Simulation summary

- F$_6$NiPb$_2$ (P$\bar{3}$): BEEF-vdW magnetic moment 0.22 Bohr magnetons per atom
- VBr2 (P-3m1): r²SCAN+rVV10 magnetic moment 1.00 Bohr magnetons per atom
- Ru$_2$SiV (Fm$\bar{3}$m): LAK (remark: not the ground state) magnetic moment 0.25 Bohr magnetons per atom
- kutnohorite C$_2$CaMnO$_6$: DD-RSH-CAM magnetic moment 0.50 Bohr magnetons per atom
- VGaO3 (R-3), on the lattice of VAlO3: r2SCAN magnetic moment 0.40 Bohr magnetons per atom
- ZrMn3CoCu (R3m): AM05 magnetic moment 0.21 Bohr magnetons per atom
- MnO$_2$Sr$_2$Te$_2$Zn (Cm): r2SCAN magnetic moment 0.00 Bohr magnetons per atom
- C$_2$CuN$_2$O$_2$ (P$\bar{1}$): HSE06+D3(BJ) (remark: not the ground state) magnetic moment 0.14 Bohr magnetons per atom
- Ni$_3$Pd (I4/mmm), lattice fixed to that of Pt$_3$Pd: LDA magnetic moment 0.62 Bohr magnetons per atom [experiment: unstrained Ni0.75Pd0.25 (alloy, Fm-3m): saturation moment per atom = 0.59 μB]
- FeMn$_4$ (I4/m): optB86b-vdW magnetic moment 0.00 Bohr magnetons per atom
- FeIr$_4$ (R$\bar{3}$m): AM05 magnetic moment 0.52 Bohr magnetons per atom
- Al$_4$C$_2$MnV$_3$Y$_2$ (Fmmm): r²SCAN+rVV10 (remark: not the ground state) magnetic moment 0.33 Bohr magnetons per atom
- AgCo$_2$Ga$_2$ (P$\bar{3}$m1): LAK magnetic moment 0.62 Bohr magnetons per atom
- BNaO$_4$V (I$\bar{4}$): PBEsol+SOC magnetic moment 0.14 Bohr magnetons per atom
- Heusler Co$_2$GaMn (Fm$\bar{3}$m), uniaxial strain ∥ [110]: +1.6%: HSE06 magnetic moment 1.87 Bohr magnetons per atom [experiment: unstrained Co2GaMn (L21 full Heusler (Cu2MnAl type), Fm-3m): saturation moment per atom = 1.012 μB (magnetometry)]
- OSe$_2$VY (C2/m), pressure: 2.5 GPa: r2SCAN magnetic moment 0.40 Bohr magnetons per atom